r²SCAN+rVV10 gives UPdSb (P63/mmc) an E_form of -0.69 eV per atom.

DFT (LDA) gives NaCrTiO₄ (P2/m, monoclinic) a crystallographic density Dx of 3.98 g/cm3.

DFT (PBE) gives SnF₄ (F222, orthorhombic) a crystallographic density Dx of 2.82 g/cm3, a decomposition energy ΔEd (compound minus competing phases) of 28 meV/atom and a cohesive energy (E_coh) of 3.89 eV per atom. Experiment gives SnF4 (I4/mmm) a cohesive energy of 3.69 eV per atom (heats of formation). Experiment gives SnF4 (tetragonal, I4/mmm) a density of 4.78 g/cm³ (298 K).

PBEsol+DMFT at 600 K predicts that FePS₃ (P1̄, triclinic) (double counting: following, kelvin: 600) has a magnetic-ion contribution to the states at the poorer edge of that gap of 50 %.

DFT (PBE) predicts that LaNi₂B₃ (C2/m, monoclinic) has a magnetization M of 0.00 μ_B/atom.

DFT (r2SCAN) gives ScMnGe (P6̄2m, hexagonal) a cell volume per atom of 17.3 Å3/atom.

RPBE gives Li3NbO4 (P2/c) (compare: structure) an electronic band gap from the Hammer–Hansen–Nørskov (RPBE) functional of 3.92 eV.

an optimally tuned hybrid with spin-orbit coupling predicts that MgZn₃Se₄ (I4̄2m, tetragonal) has a calculated bandgap energy of 3.24 eV.

r²SCAN+rVV10 predicts that Cu₃Mg(OH)₆Cl₂ (P3̄m1, trigonal) has a calculated smallest valence-to-conduction band separation at the same k-point of 1.53 eV.

r²SCAN+rVV10 predicts that Cs₃Ni₂O₄ (Cmcm, orthorhombic) has a crystallographic density Dx of 5.59 g/cm3, a decomposition energy ΔEd (compound minus competing phases) of -7 meV/atom, a cohesive energy (E_coh) of 4.02 eV per atom and a D(EF) of 0.42 per eV per atom.

DFT (r2SCAN) predicts that V3B (Pm-3n) has a crystallographic density Dx of 6.08 g/cm3, a decomposition energy ΔEd (compound minus competing phases) of 361 meV/atom, a cohesive energy (E_coh) of 5.19 eV per atom and a D(EF) of 1.15 per eV per atom.

DFT (r2SCAN) gives NbSiSb (P4/nmm) a crystallographic density Dx of 7.35 g/cm3, a cohesive energy (E_coh) of 5.01 eV per atom and a D(EF) of 0.157 per eV per atom.

DFT (r2SCAN) predicts that BaSeS2 (P-421m) has a crystallographic density Dx of 4.47 g/cm3, a decomposition energy ΔEd (compound minus competing phases) of -6 meV/atom and a cohesive energy (E_coh) of 3.89 eV per atom.

DFT (PBE) gives NdRu₂Si₂ (I4/mmm, tetragonal) a modulus of rigidity of 80 GPa and a Young's modulus of 201 GPa.

DFT (PBE) predicts that Ta2BeB6 (P6/mmm) has a crystallographic density Dx of 9.28 g/cm3, a decomposition energy ΔEd (compound minus competing phases) of 59 meV/atom, a cohesive energy (E_coh) of 6.77 eV per atom and a D(EF) of 0.18 per eV per atom.

r²SCAN+rVV10 predicts that Rb₂PbCr₂O₈ (R3̄m, rhombohedral) has a cell volume per atom of 15.7 Å3/atom.

DFT (r2SCAN) predicts that YFe₃Co₂ (Cmmm, orthorhombic) has a maximum atomic magnetic moment μ_max of 2.79 μ_B, a magnetic polarization J of 1.43 T, an absolute value of the spin polarization at EF of 54 % and an E(lowest non-FM order) − E(FM) of 139 meV per magnetic atom.

DFT (r2SCAN) gives BeB (P4/nmm) a crystallographic density Dx of 2.08 g/cm3, a cohesive energy (E_coh) of 4.42 eV per atom and a D(EF) of 0.25 per eV per atom.

r²SCAN+rVV10 gives Nb₅Te₄ (I4/m, tetragonal) a cell volume per atom of 21.9 Å3/atom. In experiments on Nb5Te4 (I4/m), the volume is 21.63 Å³/atom (diffraction).

DFT (PBE) predicts that Co₂Si (Pnma, orthorhombic) has a crystallographic density Dx of 7.60 g/cm3, a decomposition energy ΔEd (compound minus competing phases) of -21 meV/atom, a cohesive energy (E_coh) of 5.31 eV per atom and a D(EF) of 0.87 per eV per atom. In the lab, it shows a density of 7.28 g/cm³ (273 K).

DFT (r2SCAN) gives K₂Si₃S₇ (P1, triclinic) an E_form of -1.03 eV per atom.

DFT (PBE) gives Eu₂NF₂ (P3̄m1, trigonal) a calculated bandgap energy of 0.00 eV.

DFT (r2SCAN) predicts that VO (P63/mmc) has a crystallographic density Dx of 5.81 g/cm3 and a cohesive energy (E_coh) of 5.69 eV per atom. As measured, VO (Fm-3m) has a density of 5.758 g/cm³ and a cohesive energy of 6.193 eV per atom (heats of formation).

DFT (r2SCAN) gives KCuThSe₃ (P2₁/m, monoclinic) a magnetization M of 0.00 μ_B/atom.